Computed values

crystal; symmetry; case; method; remark; V/N [Å^3/atom]; measured
hexagonal CsVI3; P63/mmc, No. 194; -; r2SCAN; not the ground state; 41; volume = 38.72 Å³/atom (diffraction)
tetragonal In2Al3P5; I-4m2, No. 119; at p = 3 GPa; vdW-DF3-opt2; -; 22; -
hexagonal TiAuAl; P-6m2, No. 187; -; rSCAN; -; 17; -
tetragonal SrBe2PAs; I4mm, No. 107; -; TM; -; 17; -
tetragonal MoSbBi; I4/mmm, No. 139; at p = 4 GPa; LDA; -; 23; -
orthorhombic YAgSSe; Cmm2, No. 35; +2.25% axial strain in the [010] direction; vdW-DF-cx; -; 22; -
tetragonal HfIn2Al; I-4m2, No. 119; -; HISS; -; 20; -
trigonal Sr3Ti2PbO9; P-3m1, No. 164; -; PBEsol; -; 13; -
monoclinic MgCu2GeSe3Te; Cm, No. 8; -; HSE06; -; 24; -
BaSrLaTaO6; Cm; -; mBEEF; -; 16; -
MgCu4Sn-type MgLaNi4; -; -; r2SCAN; -; 15; -
tetragonal BaSrWMoO8; I-4, No. 82; -; HSE06; -; 16; -